Calculated properties

Compound & Space group & System & Functional & Volume [Å³ per atom] & measured \\
\hline
La3TaO4N2 & Pc & - & r2SCAN & 15.3 & - \\
K2MoTeF5 & P-1 & - & r²SCAN+U & 20.5 & - \\
CsMnFe3F12 & R3m & - & r2SCAN & 16.9 & - \\
LiFeF3 & Fddd & - & r²SCAN+U & 11.8 & - \\
K2Sr2W3O12 & P1 & - & r2SCAN & 18.1 & - \\
CsCuF4 & I4/mcm & - & HSE06 & 16.0 & - \\
AgBr & F-43m & - & r2SCAN & 30.4 & AgBr (Fm-3m): volume = 24.07 Å³/atom (diffraction) \\
Ta4MnNi & I422 & no spin & r2SCAN & 15.6 & - \\
BaSrSbF & P21/c & no spin & r²SCAN+rVV10 & 32.2 & - \\
Ta2AlC MAX phase & - & without spin polarization & r2SCAN & 14.3 & - \\
Ir4GeSi3 & Pm & - & r2SCAN & 14.5 & - \\
K2CS3 & C2/m & - & r2SCAN & 26.9 & - \\
ScAuZn & Cmcm & - & r2SCAN & 17.9 & - \\
Cs2RbVCl6 & P-1 & - & r²SCAN+U & 32.8 & - \\
potassium trifluoroargentate(II) (KAgF3) & R-3c & - & r2SCAN & 15.8 & KAgF3 (Cmmm): volume = 16.10 Å³/atom (diffraction) \\
rhombohedral praseodymium aluminate & - & - & PBE & 11.0 & volume = 10.78 Å³/atom (diffraction) \\